Relaxed structures from a DFT study of Ni on Nb's site in LiNbO3 (R3c)

They can include metastable forms and reference structures, such as a clean host or a free molecule. Learned potentials proposed many of the starting structures, and made any amorphous part.

A periodic cell (Li16Nb15NiO48, charge +1, net moment 4 μB), relaxed in DD-RSH-CAM with forces of up to 0.23 eV/Å left:
80
Lattice="-5.1376 -8.8986 0 -10.2753 0 0 -5.1376 -2.9662 -9.2559" pbc="T T T"
Li -7.715 -7.44 -9.231
Nb -18.035 -10.388 -8.568
Nb -15.409 -5.989 -8.55
Nb -12.877 -10.371 -8.53
Nb -10.249 -5.928 -8.55
O -9.381 -10.684 -7.79
O -14.502 -10.598 -7.655
O -17.419 -8.876 -7.655
O -14.384 -7.259 -7.66
O -9.255 -7.239 -7.678
O -11.881 -6.237 -7.67
O -6.741 -6.186 -7.662
O -11.863 -2.784 -7.695
O -6.795 -2.841 -7.694
O -12.189 -8.929 -7.596
O -14.708 -4.502 -7.648
O -9.717 -4.423 -7.632
Li -10.217 -8.879 -7.157
Li -12.758 -4.55 -7.125
Li -15.445 -8.89 -6.938
Li -7.792 -4.49 -6.887
Ni -5.35 -3.246 -6.667
Nb -12.83 -7.432 -6.217
Nb -7.714 -7.43 -6.233
Nb -10.35 -2.907 -6.248
O -16.067 -10.304 -5.355
O -8.383 -5.934 -5.374
O -6.288 -4.33 -5.4
O -11.51 -4.15 -5.378
O -13.868 -8.714 -5.348
O -8.733 -8.71 -5.32
O -11.223 -7.765 -5.322
O -16.372 -7.636 -5.336
O -13.421 -5.883 -5.35
O -8.784 -3.211 -5.325
O -4.18 -2.51 -5.275
O -5.258 -1.825 -5.219
Li -5.154 -5.837 -4.705
Li -10.147 -5.828 -4.596
Li -7.623 -10.218 -4.474
Li -7.97 -1.529 -4.498
Nb -7.611 -4.463 -4.002
Nb -15.399 -8.849 -3.912
Nb -10.187 -8.802 -3.833
Nb -12.75 -4.568 -3.831
O -11.844 -9.188 -3.1
O -9.337 -4.743 -3.068
O -4.191 -4.66 -3.12
O -7.11 -2.923 -3.078
O -9.259 -1.278 -3.059
O -6.737 -9.135 -3.02
O -14.774 -7.371 -3.021
O -11.804 -5.83 -2.99
O -6.677 -5.747 -3.036
O -12.256 -2.96 -3.045
O -4.085 -1.244 -2.974
O -9.568 -7.36 -2.949
Li -10.221 -2.975 -2.39
Li -7.606 -7.411 -2.281
Li -5.103 -2.96 -2.34
Li -12.821 -7.473 -2.243
Nb -10.188 -5.89 -1.56
Nb -5.143 -5.919 -1.619
Nb -7.681 -1.515 -1.623
Nb -2.546 -1.476 -1.56
O -13.404 -8.847 -0.806
O -8.308 -8.848 -0.712
O -11.237 -7.188 -0.73
O -6.146 -7.2 -0.732
O -13.781 -6.152 -0.747
O -10.884 -4.385 -0.719
O -5.729 -4.397 -0.747
O -8.692 -2.78 -0.731
O -3.557 -2.773 -0.691
O -11.193 -1.699 -0.704
O -6.074 -1.731 -0.721
O -8.593 -6.116 -0.648
Li -15.372 -8.861 -0.177
Li -10.313 -8.873 -0.022
Li -7.645 -4.401 -0.011

A periodic cell (Li16Nb15NiO48, net moment 1 μB), relaxed in DD-RSH-CAM:
80
Lattice="-5.1376 -8.8986 0 -10.2753 0 0 -5.1376 -2.9662 -9.2559" pbc="T T T"
Li -17.967 -7.397 -9.254
Li -12.836 -7.414 -9.251
Li -15.435 -11.853 -9.246
Li -5.141 -2.952 -9.198
Nb -10.269 -5.929 -8.554
Nb -18.013 -10.358 -8.515
Nb -12.84 -10.409 -8.514
Nb -15.385 -5.908 -8.51
O -14.499 -10.626 -7.651
O -9.343 -10.52 -7.707
O -9.236 -7.19 -7.666
O -11.888 -6.204 -7.67
O -14.716 -4.439 -7.706
O -9.705 -4.405 -7.661
O -6.767 -2.827 -7.714
O -12.206 -8.904 -7.618
O -17.362 -8.825 -7.648
O -14.381 -7.239 -7.644
O -6.739 -6.112 -7.619
O -11.877 -2.77 -7.629
Li -12.812 -4.525 -7.062
Li -15.409 -8.896 -6.967
Li -10.202 -8.871 -7.005
Li -7.782 -4.4 -7.017
Ni -5.133 -2.965 -6.469
Nb -12.854 -7.439 -6.229
Nb -7.679 -7.402 -6.229
Nb -10.298 -2.936 -6.232
O -8.731 -8.652 -5.353
O -10.998 -10.364 -5.263
O -16.033 -10.329 -5.338
O -13.865 -8.714 -5.338
O -11.215 -7.711 -5.334
O -16.352 -7.642 -5.33
O -13.413 -5.913 -5.343
O -8.272 -5.85 -5.339
O -6.066 -4.345 -5.253
O -11.36 -4.225 -5.349
O -8.691 -3.228 -5.349
O -13.748 -3.068 -5.25
Li -7.736 -10.301 -4.604
Li -15.319 -5.941 -4.598
Li -10.266 -5.942 -4.594
Li -7.762 -1.553 -4.597
Nb -15.412 -8.893 -3.913
Nb -10.278 -8.841 -3.87
Nb -12.793 -4.469 -3.872
Nb -7.753 -4.473 -3.869
O -4.2 -4.673 -3.087
O -7.083 -2.921 -3.085
O -4.135 -1.304 -3.087
O -6.763 -9.155 -3.041
O -11.879 -9.086 -2.968
O -14.821 -7.364 -3.039
O -9.631 -7.345 -3.013
O -11.819 -5.776 -3.016
O -6.744 -5.738 -2.963
O -9.372 -4.661 -3.01
O -12.209 -2.969 -2.962
O -9.248 -1.277 -3.037
Li -12.841 -7.412 -2.259
Li -7.7 -7.416 -2.256
Li -10.274 -2.959 -2.253
Li -5.133 -2.967 -2.332
Nb -5.148 -5.938 -1.595
Nb -7.714 -1.463 -1.591
Nb -2.558 -1.476 -1.592
Nb -10.277 -5.925 -1.54
O -8.332 -8.848 -0.753
O -13.461 -8.863 -0.706
O -11.279 -7.228 -0.7
O -6.147 -7.217 -0.709
O -13.782 -6.158 -0.747
O -8.653 -6.142 -0.69
O -10.905 -4.411 -0.692
O -5.736 -4.41 -0.725
O -8.725 -2.778 -0.747
O -3.594 -2.757 -0.724
O -11.234 -1.706 -0.702
O -6.1 -1.722 -0.711

A periodic cell (Li16Nb15NiO48, charge -1), relaxed in DD-RSH-CAM with forces of up to 0.21 eV/Å left:
80
Lattice="-5.1376 -8.8986 0 -10.2753 0 0 -5.1376 -2.9662 -9.2559" pbc="T T T"
Li -5.138 -2.957 -9.136
Nb -18.024 -10.392 -8.515
Nb -12.808 -10.41 -8.514
Nb -15.398 -5.882 -8.515
Nb -10.269 -5.929 -8.515
O -14.455 -10.629 -7.664
O -17.382 -8.868 -7.66
O -12.251 -8.862 -7.677
O -14.395 -7.207 -7.66
O -6.748 -6.188 -7.681
O -11.82 -2.756 -7.679
O -9.312 -10.694 -7.563
O -9.266 -7.219 -7.644
O -11.889 -6.169 -7.646
O -14.874 -4.39 -7.559
O -9.662 -4.419 -7.642
O -6.633 -2.721 -7.562
Li -15.408 -8.898 -6.943
Li -7.541 -4.409 -6.851
Li -10.314 -9.063 -6.847
Li -12.956 -4.328 -6.847
Ni -5.139 -2.964 -6.316
Nb -12.852 -7.415 -6.226
Nb -7.701 -7.417 -6.229
Nb -10.272 -2.956 -6.227
O -10.816 -10.41 -5.371
O -16.033 -10.337 -5.358
O -13.86 -8.717 -5.358
O -11.238 -7.703 -5.361
O -8.264 -5.88 -5.37
O -11.332 -4.217 -5.373
O -6.134 -4.159 -5.366
O -13.889 -3.228 -5.358
O -8.694 -8.705 -5.33
O -16.353 -7.644 -5.348
O -13.467 -5.918 -5.329
O -8.672 -3.175 -5.32
Li -5.142 -5.825 -4.731
Li -7.612 -1.522 -4.736
Li -2.649 -1.535 -4.731
Li -10.272 -5.925 -4.552
Nb -10.279 -8.979 -3.951
Nb -12.912 -4.397 -3.952
Nb -7.626 -4.408 -3.953
Nb -15.408 -8.896 -3.898
O -11.911 -9.169 -3.054
O -9.703 -7.42 -3.07
O -11.845 -5.683 -3.071
O -6.66 -5.735 -3.05
O -9.275 -4.709 -3.073
O -12.251 -2.901 -3.052
O -6.753 -9.114 -3.012
O -14.785 -7.396 -3.008
O -4.195 -4.683 -2.994
O -7.089 -2.93 -2.987
O -9.287 -1.296 -3.008
O -4.128 -1.296 -2.991
Li -12.8 -7.371 -2.342
Li -7.755 -7.403 -2.34
Li -10.25 -3.018 -2.344
Li -5.133 -2.966 -2.313
Nb -10.278 -5.926 -1.621
Nb -5.151 -5.933 -1.594
Nb -7.702 -1.462 -1.595
Nb -2.558 -1.492 -1.593
O -11.311 -7.2 -0.75
O -13.464 -8.858 -0.692
O -8.298 -8.882 -0.686
O -6.152 -7.231 -0.695
O -13.823 -6.172 -0.677
O -8.666 -6.195 -0.737
O -10.857 -4.405 -0.744
O -5.755 -4.419 -0.715
O -3.573 -2.775 -0.715
O -8.713 -2.746 -0.687
O -11.218 -1.71 -0.686
O -6.093 -1.706 -0.706
Li -10.278 -8.856 -0.01
Li -12.805 -4.455 -0.004
Li -7.732 -4.466 -0.007

A periodic cell (Li16Nb15NiO48, charge -1, net moment 2 μB), relaxed in DD-RSH-CAM with forces of up to 0.20 eV/Å left:
80
Lattice="-5.1376 -8.8986 0 -10.2753 0 0 -5.1376 -2.9662 -9.2559" pbc="T T T"
Li -15.423 -11.808 -9.249
Li -7.704 -7.415 -9.241
Li -5.14 -2.957 -9.16
Nb -18.005 -10.385 -8.52
Nb -12.819 -10.417 -8.525
Nb -15.4 -5.931 -8.526
Nb -10.274 -5.916 -8.536
O -14.462 -10.629 -7.664
O -17.377 -8.862 -7.653
O -12.2 -8.899 -7.651
O -14.391 -7.245 -7.665
O -9.246 -7.22 -7.677
O -11.881 -6.202 -7.655
O -9.663 -4.417 -7.656
O -11.818 -2.769 -7.677
O -6.675 -2.784 -7.654
O -9.314 -10.632 -7.612
O -6.745 -6.178 -7.647
O -14.792 -4.445 -7.639
Li -10.189 -8.894 -7.013
Li -15.427 -8.921 -6.94
Li -12.895 -4.373 -6.874
Li -7.59 -4.423 -6.869
Ni -5.123 -3.078 -6.346
Nb -12.852 -7.445 -6.234
Nb -7.726 -7.412 -6.22
Nb -10.273 -2.961 -6.225
O -16.043 -10.346 -5.35
O -13.875 -8.733 -5.363
O -8.755 -8.726 -5.375
O -11.224 -7.762 -5.355
O -11.281 -4.255 -5.368
O -10.997 -10.443 -5.264
O -16.374 -7.654 -5.333
O -13.432 -5.965 -5.327
O -8.339 -5.918 -5.344
O -6.196 -4.292 -5.329
O -13.79 -3.292 -5.328
O -8.672 -3.187 -5.328
Li -5.15 -5.874 -4.684
Li -2.674 -1.543 -4.727
Li -7.8 -1.499 -4.582
Li -10.269 -5.798 -4.537
Nb -12.898 -4.372 -3.966
Nb -7.592 -4.422 -3.961
Nb -15.428 -8.882 -3.909
Nb -10.267 -8.845 -3.873
O -11.793 -5.695 -3.071
O -4.147 -1.295 -3.058
O -11.883 -9.087 -2.984
O -6.756 -9.116 -3.013
O -14.796 -7.388 -3.027
O -9.617 -7.372 -3.015
O -6.683 -5.745 -3.008
O -9.283 -4.686 -3.049
O -4.185 -4.701 -3.009
O -12.235 -2.904 -3.028
O -7.075 -2.899 -3.027
O -9.252 -1.284 -3.049
Li -10.234 -2.993 -2.368
Li -7.695 -7.374 -2.254
Li -12.802 -7.327 -2.306
Li -5.126 -2.956 -2.303
Nb -10.273 -5.872 -1.621
Nb -5.146 -5.93 -1.598
Nb -7.712 -1.46 -1.59
Nb -2.551 -1.482 -1.601
O -13.469 -8.863 -0.695
O -8.319 -8.859 -0.728
O -11.3 -7.175 -0.742
O -6.155 -7.228 -0.719
O -13.806 -6.174 -0.7
O -8.665 -6.153 -0.704
O -10.893 -4.371 -0.722
O -5.746 -4.412 -0.721
O -8.721 -2.758 -0.723
O -3.592 -2.763 -0.733
O -11.239 -1.698 -0.688
O -6.096 -1.712 -0.699
Li -7.703 -4.473 -0.012

A periodic cell (Li16Nb15NiO48, charge -2, net moment 1 μB), relaxed in DD-RSH-CAM with forces of up to 0.22 eV/Å left:
80
Lattice="-5.1376 -8.8986 0 -10.2753 0 0 -5.1376 -2.9662 -9.2559" pbc="T T T"
Li -17.974 -7.411 -9.251
Li -5.126 -2.926 -9.109
Nb -17.979 -10.363 -8.557
Nb -12.851 -10.409 -8.558
Nb -15.397 -5.926 -8.531
Nb -10.275 -5.916 -8.545
O -14.491 -10.622 -7.677
O -9.301 -10.562 -7.719
O -12.22 -8.894 -7.664
O -17.351 -8.848 -7.667
O -14.392 -7.254 -7.667
O -9.244 -7.225 -7.689
O -11.874 -6.212 -7.661
O -14.753 -4.463 -7.697
O -9.663 -4.42 -7.663
O -11.825 -2.77 -7.673
O -6.743 -2.795 -7.734
O -6.75 -6.168 -7.641
Li -15.423 -8.918 -6.963
Li -10.201 -8.933 -7.031
Li -7.546 -4.399 -6.89
Li -12.939 -4.311 -6.867
Ni -5.138 -3.027 -6.387
Nb -12.856 -7.444 -6.245
Nb -7.731 -7.41 -6.229
Nb -10.274 -2.969 -6.232
O -16.045 -10.353 -5.353
O -13.881 -8.732 -5.367
O -8.743 -8.737 -5.387
O -11.231 -7.764 -5.363
O -11.252 -4.276 -5.364
O -11.007 -10.373 -5.26
O -16.377 -7.656 -5.336
O -13.442 -5.962 -5.339
O -8.371 -5.945 -5.336
O -6.255 -4.347 -5.289
O -13.696 -3.281 -5.286
O -8.675 -3.179 -5.331
Li -5.144 -5.883 -4.682
Li -2.661 -1.541 -4.729
Li -7.777 -1.507 -4.594
Li -10.275 -5.803 -4.531
Nb -12.904 -4.352 -3.98
Nb -7.573 -4.434 -3.98
Nb -15.431 -8.887 -3.921
Nb -10.268 -8.853 -3.883
O -11.782 -5.732 -3.073
O -4.15 -1.318 -3.077
O -11.882 -9.093 -2.983
O -6.762 -9.125 -3.027
O -14.802 -7.393 -3.042
O -9.609 -7.387 -3.035
O -6.693 -5.759 -2.985
O -9.318 -4.698 -3.049
O -4.194 -4.7 -3.017
O -12.209 -2.918 -2.995
O -7.079 -2.903 -3.022
O -9.258 -1.285 -3.049
Li -10.231 -3.009 -2.368
Li -7.724 -7.365 -2.254
Li -12.758 -7.314 -2.304
Li -5.131 -2.962 -2.306
Nb -10.287 -5.853 -1.673
Nb -5.144 -5.93 -1.61
Nb -7.719 -1.473 -1.6
Nb -2.55 -1.485 -1.611
O -8.347 -8.86 -0.765
O -11.299 -7.193 -0.774
O -13.466 -8.875 -0.711
O -6.15 -7.225 -0.728
O -13.786 -6.156 -0.739
O -8.672 -6.163 -0.734
O -10.905 -4.38 -0.729
O -5.746 -4.415 -0.721
O -8.726 -2.781 -0.739
O -3.597 -2.764 -0.741
O -11.246 -1.698 -0.69
O -6.099 -1.718 -0.702
Li -10.3 -8.823 -0.013
Li -7.715 -4.493 -0.018

A periodic cell (Li16Nb15NiO48, charge -2, net moment 3 μB), relaxed in DD-RSH-CAM with forces of up to 0.11 eV/Å left:
80
Lattice="-5.1376 -8.8986 0 -10.2753 0 0 -5.1376 -2.9662 -9.2559" pbc="T T T"
Li -17.972 -7.41 -9.251
Li -5.13 -2.928 -9.105
Nb -17.98 -10.364 -8.555
Nb -12.853 -10.408 -8.556
Nb -15.396 -5.926 -8.528
Nb -10.277 -5.913 -8.545
O -14.493 -10.62 -7.679
O -9.303 -10.561 -7.709
O -12.218 -8.891 -7.667
O -17.351 -8.847 -7.669
O -14.39 -7.257 -7.668
O -9.245 -7.222 -7.689
O -11.877 -6.205 -7.66
O -14.754 -4.464 -7.698
O -9.661 -4.419 -7.664
O -11.828 -2.77 -7.675
O -6.743 -2.789 -7.723
O -6.752 -6.167 -7.64
Li -15.425 -8.916 -6.964
Li -10.203 -8.919 -7.042
Li -7.548 -4.4 -6.89
Li -12.939 -4.314 -6.871
Ni -5.133 -3.011 -6.387
Nb -12.853 -7.443 -6.244
Nb -7.732 -7.41 -6.229
Nb -10.277 -2.967 -6.232
O -16.047 -10.351 -5.352
O -13.88 -8.733 -5.367
O -8.747 -8.743 -5.39
O -11.228 -7.766 -5.365
O -11.251 -4.276 -5.365
O -16.381 -7.653 -5.335
O -13.441 -5.963 -5.336
O -8.373 -5.946 -5.335
O -6.255 -4.35 -5.294
O -13.691 -3.28 -5.29
O -8.677 -3.179 -5.334
O -11.005 -10.431 -5.232
Li -5.146 -5.881 -4.681
Li -2.663 -1.54 -4.725
Li -7.782 -1.508 -4.6
Li -10.27 -5.798 -4.529
Nb -7.569 -4.434 -3.983
Nb -12.907 -4.349 -3.981
Nb -15.43 -8.887 -3.921
Nb -10.267 -8.856 -3.886
O -11.784 -5.73 -3.078
O -4.148 -1.314 -3.071
O -11.881 -9.098 -2.988
O -6.761 -9.126 -3.027
O -14.802 -7.393 -3.04
O -9.609 -7.388 -3.034
O -6.694 -5.76 -2.987
O -9.319 -4.701 -3.049
O -4.197 -4.699 -3.02
O -12.208 -2.918 -2.992
O -7.076 -2.902 -3.026
O -9.258 -1.286 -3.05
Li -10.229 -3.011 -2.371
Li -7.724 -7.363 -2.253
Li -12.758 -7.316 -2.308
Li -5.129 -2.96 -2.307
Nb -10.288 -5.848 -1.671
Nb -5.144 -5.932 -1.609
Nb -7.717 -1.472 -1.601
Nb -2.549 -1.485 -1.609
O -8.345 -8.859 -0.762
O -11.3 -7.19 -0.772
O -13.465 -8.875 -0.712
O -6.146 -7.226 -0.727
O -13.786 -6.153 -0.737
O -8.67 -6.163 -0.739
O -10.902 -4.379 -0.728
O -5.746 -4.416 -0.721
O -8.724 -2.781 -0.743
O -3.594 -2.765 -0.738
O -11.245 -1.698 -0.688
O -6.098 -1.72 -0.704
Li -10.3 -8.822 -0.018
Li -7.716 -4.495 -0.022

A periodic cell (Li16Nb15NiO48, charge -3, atomic moments summing to 2 μB), relaxed in r2SCAN with forces of up to 0.21 eV/Å left:
80
Lattice="-5.1376 -8.8986 0 -10.2753 0 0 -5.1376 -2.9662 -9.2559" pbc="T T T"
Li -5.139 -2.963 -9.056
Nb -17.99 -10.374 -8.54
Nb -12.846 -10.387 -8.54
Nb -15.402 -5.929 -8.54
Nb -10.273 -5.93 -8.53
O -14.544 -10.556 -7.676
O -9.348 -10.55 -7.675
O -17.279 -8.825 -7.674
O -12.162 -8.824 -7.677
O -14.419 -7.319 -7.668
O -9.309 -7.311 -7.653
O -11.954 -6.087 -7.657
O -6.829 -6.125 -7.683
O -14.741 -4.426 -7.674
O -9.565 -4.404 -7.655
O -11.836 -2.85 -7.674
O -6.739 -2.817 -7.675
Li -10.308 -9.046 -6.882
Li -15.414 -8.902 -6.95
Li -7.558 -4.412 -6.885
Li -12.947 -4.349 -6.883
Ni -5.138 -2.965 -6.361
Nb -12.838 -7.408 -6.232
Nb -7.716 -7.411 -6.233
Nb -10.275 -2.973 -6.232
O -16.107 -10.324 -5.352
O -13.833 -8.789 -5.352
O -11.176 -7.561 -5.35
O -8.417 -5.894 -5.36
O -11.238 -4.343 -5.359
O -10.949 -10.259 -5.337
O -8.658 -8.786 -5.344
O -16.304 -7.585 -5.344
O -13.557 -5.907 -5.344
O -6.193 -4.354 -5.339
O -13.684 -3.185 -5.338
O -8.617 -3.104 -5.336
Li -12.785 -10.395 -4.678
Li -5.154 -5.871 -4.672
Li -2.611 -1.525 -4.674
Li -10.271 -5.933 -4.537
Nb -10.327 -9.031 -4.001
Nb -7.566 -4.423 -4.002
Nb -12.933 -4.335 -4.001
Nb -15.412 -8.896 -3.922
O -9.616 -7.38 -3.086
O -11.858 -5.777 -3.081
O -9.351 -4.645 -3.088
O -11.979 -9.066 -3.009
O -6.81 -9.062 -3.031
O -14.714 -7.374 -3.027
O -6.713 -5.838 -3.007
O -4.269 -4.629 -3.019
O -12.137 -2.893 -3.01
O -7.006 -2.892 -3.012
O -9.306 -1.368 -3.024
O -4.141 -1.387 -3.013
Li -12.787 -7.351 -2.31
Li -7.791 -7.396 -2.314
Li -10.248 -3.052 -2.315
Li -5.136 -2.968 -2.291
Nb -10.279 -5.933 -1.739
Nb -5.15 -5.938 -1.604
Nb -7.71 -1.469 -1.606
Nb -2.558 -1.485 -1.603
O -11.295 -7.278 -0.766
O -8.606 -6.145 -0.76
O -10.926 -4.38 -0.765
O -13.548 -8.856 -0.704
O -8.408 -8.85 -0.731
O -6.11 -7.308 -0.71
O -13.74 -6.095 -0.726
O -5.828 -4.394 -0.713
O -8.687 -2.854 -0.73
O -3.559 -2.85 -0.713
O -6.035 -1.656 -0.706
O -11.175 -1.637 -0.702
Li -10.299 -8.837 -0.01
Li -12.779 -4.459 -0.01
Li -7.745 -4.498 -0.012

A periodic cell (Li16Nb15NiO48, charge +1, net moment 6 μB), relaxed in DD-RSH-CAM with forces of up to 0.13 eV/Å left:
80
Lattice="-5.1376 -8.8986 0 -10.2753 0 0 -5.1376 -2.9662 -9.2559" pbc="T T T"
Li -7.718 -7.37 -9.252
Li -12.831 -7.416 -9.234
Nb -17.799 -10.342 -8.666
Nb -12.833 -10.416 -8.503
Nb -15.387 -5.904 -8.506
Nb -10.283 -5.923 -8.549
O -14.499 -10.629 -7.657
O -17.366 -8.868 -7.659
O -9.236 -7.177 -7.658
O -11.894 -6.2 -7.666
O -14.738 -4.429 -7.711
O -9.706 -4.392 -7.662
O -6.747 -2.821 -7.703
O -9.356 -10.421 -7.578
O -12.218 -8.894 -7.626
O -14.387 -7.242 -7.645
O -6.746 -6.145 -7.627
O -11.901 -2.756 -7.631
Li -12.834 -4.528 -7.059
Li -7.782 -4.419 -7.06
Li -10.276 -8.715 -6.975
Li -15.39 -8.899 -6.933
Ni -5.147 -2.966 -6.443
Nb -12.872 -7.436 -6.228
Nb -7.694 -7.394 -6.217
Nb -10.281 -2.947 -6.213
O -8.74 -8.672 -5.365
O -11.219 -7.728 -5.355
O -11.356 -4.226 -5.352
O -16.026 -10.333 -5.34
O -13.873 -8.71 -5.332
O -16.362 -7.654 -5.335
O -13.422 -5.904 -5.347
O -8.266 -5.849 -5.33
O -8.681 -3.227 -5.327
O -13.782 -3.067 -5.253
O -11.011 -10.404 -5.229
O -6.06 -4.341 -5.231
Li -7.731 -10.302 -4.613
Li -15.32 -5.951 -4.602
Li -10.287 -5.948 -4.628
Li -7.766 -1.534 -4.603
Nb -15.421 -8.897 -3.908
Nb -10.284 -8.848 -3.874
Nb -12.806 -4.474 -3.875
Nb -7.725 -4.466 -3.867
O -4.201 -4.683 -3.068
O -7.086 -2.927 -3.062
O -4.137 -1.301 -3.074
O -6.767 -9.154 -3.038
O -11.884 -9.09 -2.961
O -14.828 -7.366 -3.033
O -9.638 -7.348 -3.024
O -11.827 -5.781 -3.015
O -6.747 -5.736 -2.95
O -9.378 -4.664 -3.004
O -12.22 -2.968 -2.975
O -9.251 -1.272 -3.023
Li -12.866 -7.415 -2.339
Li -7.706 -7.438 -2.267
Li -5.133 -2.971 -2.322
Li -10.287 -2.934 -2.268
Nb -10.217 -5.861 -1.609
Nb -5.146 -5.944 -1.581
Nb -7.724 -1.459 -1.582
Nb -2.576 -1.488 -1.608
O -13.491 -8.857 -0.673
O -8.316 -8.852 -0.747
O -11.258 -7.255 -0.704
O -6.127 -7.232 -0.686
O -13.779 -6.176 -0.717
O -8.653 -6.145 -0.707
O -10.903 -4.435 -0.698
O -5.734 -4.418 -0.711
O -8.729 -2.781 -0.742
O -3.608 -2.758 -0.725
O -11.241 -1.734 -0.713
O -6.108 -1.714 -0.703
Li -10.362 -0.116 -0.084
Li -5.074 -0.035 -0.006

A periodic cell (Li16Nb15NiO48, charge -1, net moment 4 μB), relaxed in DD-RSH-CAM:
80
Lattice="-5.1376 -8.8986 0 -10.2753 0 0 -5.1376 -2.9662 -9.2559" pbc="T T T"
Li -17.92 -7.435 -9.252
Li -12.846 -7.417 -9.243
Li -5.136 -2.964 -9.159
Nb -18.024 -10.38 -8.528
Nb -12.85 -10.383 -8.523
Nb -15.397 -5.903 -8.521
Nb -10.253 -5.937 -8.536
O -14.495 -10.614 -7.665
O -9.346 -10.633 -7.653
O -17.381 -8.858 -7.662
O -14.4 -7.217 -7.653
O -9.269 -7.223 -7.654
O -11.901 -6.183 -7.682
O -6.758 -6.176 -7.679
O -11.873 -2.778 -7.657
O -12.25 -8.86 -7.642
O -14.809 -4.418 -7.61
O -9.695 -4.413 -7.647
O -6.73 -2.755 -7.641
Li -12.85 -4.533 -7.041
Li -10.307 -9.017 -6.868
Li -15.424 -8.878 -6.943
Li -7.609 -4.436 -6.874
Ni -5.234 -2.935 -6.351
Nb -12.835 -7.399 -6.22
Nb -7.702 -7.418 -6.225
Nb -10.297 -2.941 -6.233
O -16.037 -10.315 -5.36
O -13.457 -5.851 -5.372
O -8.313 -5.898 -5.367
O -11.395 -4.193 -5.363
O -10.886 -10.275 -5.324
O -13.857 -8.69 -5.34
O -8.695 -8.696 -5.335
O -16.353 -7.632 -5.345
O -11.237 -7.613 -5.338
O -6.224 -4.215 -5.328
O -8.72 -3.182 -5.322
O -13.881 -3.06 -5.243
Li -5.14 -5.811 -4.723
Li -7.643 -1.502 -4.685
Li -7.677 -10.302 -4.601
Li -10.155 -6.006 -4.537
Nb -10.312 -9.011 -3.962
Nb -7.613 -4.434 -3.962
Nb -15.392 -8.888 -3.908
Nb -12.8 -4.492 -3.874
O -9.315 -4.736 -3.076
O -4.186 -4.667 -3.057
O -11.918 -9.14 -3.011
O -6.76 -9.147 -3.048
O -14.788 -7.39 -3.009
O -9.688 -7.414 -3.049
O -11.849 -5.781 -3.012
O -6.677 -5.75 -3.022
O -12.213 -2.962 -2.997
O -7.109 -2.927 -3
O -9.279 -1.29 -3.024
O -4.117 -1.324 -3.02
Li -7.753 -7.439 -2.367
Li -12.81 -7.443 -2.252
Li -10.224 -3.053 -2.309
Li -5.133 -2.984 -2.299
Nb -10.224 -5.963 -1.623
Nb -5.149 -5.944 -1.602
Nb -7.703 -1.474 -1.598
Nb -2.555 -1.482 -1.592
O -13.46 -8.855 -0.713
O -8.307 -8.866 -0.717
O -11.277 -7.216 -0.716
O -6.132 -7.217 -0.692
O -13.792 -6.162 -0.719
O -8.62 -6.179 -0.719
O -10.84 -4.428 -0.746
O -5.735 -4.408 -0.73
O -8.718 -2.759 -0.704
O -3.574 -2.769 -0.706
O -11.223 -1.703 -0.695
O -6.091 -1.712 -0.71
Li -10.3 -8.881 -0.013

A periodic cell (Li16Nb15NiO48, atomic moments summing to 0.8 μB), relaxed in r2SCAN with forces of up to 0.11 eV/Å left:
80
Lattice="-5.1376 -8.8986 0 -10.2753 0 0 -5.1376 -2.9662 -9.2559" pbc="T T T"
Li -17.969 -7.427 -9.246
Li -12.871 -7.446 -9.244
Li -10.261 -2.973 -9.242
Li -5.14 -2.98 -9.159
Nb -18.005 -10.4 -8.514
Nb -12.803 -10.405 -8.517
Nb -15.388 -5.894 -8.523
Nb -10.286 -5.945 -8.531
O -14.502 -10.577 -7.658
O -17.305 -8.838 -7.661
O -12.16 -8.835 -7.684
O -14.418 -7.287 -7.655
O -6.794 -6.077 -7.655
O -9.602 -4.39 -7.667
O -11.85 -2.84 -7.653
O -9.383 -10.623 -7.565
O -9.286 -7.289 -7.633
O -11.955 -6.098 -7.65
O -14.777 -4.347 -7.57
O -6.647 -2.809 -7.543
Li -7.718 -4.414 -6.968
Li -10.298 -8.972 -6.878
Li -15.398 -8.908 -6.936
Li -12.906 -4.393 -6.876
Ni -5.073 -2.932 -6.377
Nb -12.851 -7.425 -6.227
Nb -7.674 -7.415 -6.236
Nb -10.266 -2.965 -6.228
O -10.841 -10.371 -5.38
O -16.092 -10.325 -5.354
O -13.821 -8.804 -5.351
O -16.276 -7.593 -5.353
O -11.166 -7.637 -5.371
O -8.29 -5.808 -5.372
O -11.271 -4.317 -5.352
O -8.574 -3.162 -5.359
O -13.771 -3.146 -5.395
O -8.642 -8.73 -5.301
O -13.521 -5.905 -5.325
O -5.896 -4.173 -5.33
Li -7.615 -1.536 -4.705
Li -2.608 -1.51 -4.68
Li -15.37 -5.952 -4.619
Li -10.308 -5.97 -4.592
Nb -10.283 -8.983 -3.965
Nb -12.904 -4.388 -3.968
Nb -15.407 -8.915 -3.903
Nb -7.764 -4.436 -3.889
O -11.971 -9.104 -3.061
O -9.651 -7.369 -3.055
O -6.717 -5.799 -3.063
O -12.168 -2.886 -3.05
O -6.802 -9.068 -3.02
O -14.726 -7.366 -3.024
O -11.884 -5.751 -3.03
O -9.395 -4.605 -3.009
O -4.273 -4.628 -3.032
O -7.012 -2.917 -3.038
O -9.3 -1.383 -3.014
O -4.141 -1.359 -2.989
Li -12.836 -7.4 -2.341
Li -7.757 -7.423 -2.315
Li -10.305 -2.973 -2.264
Li -5.141 -2.969 -2.295
Nb -10.315 -5.967 -1.596
Nb -5.152 -5.939 -1.602
Nb -7.702 -1.464 -1.608
Nb -2.559 -1.498 -1.595
O -8.359 -8.864 -0.675
O -13.536 -8.845 -0.695
O -11.302 -7.315 -0.702
O -6.135 -7.307 -0.712
O -13.777 -6.126 -0.674
O -8.63 -6.147 -0.72
O -10.941 -4.402 -0.693
O -5.831 -4.399 -0.714
O -3.55 -2.856 -0.71
O -8.689 -2.823 -0.688
O -11.155 -1.663 -0.703
O -6.034 -1.666 -0.723
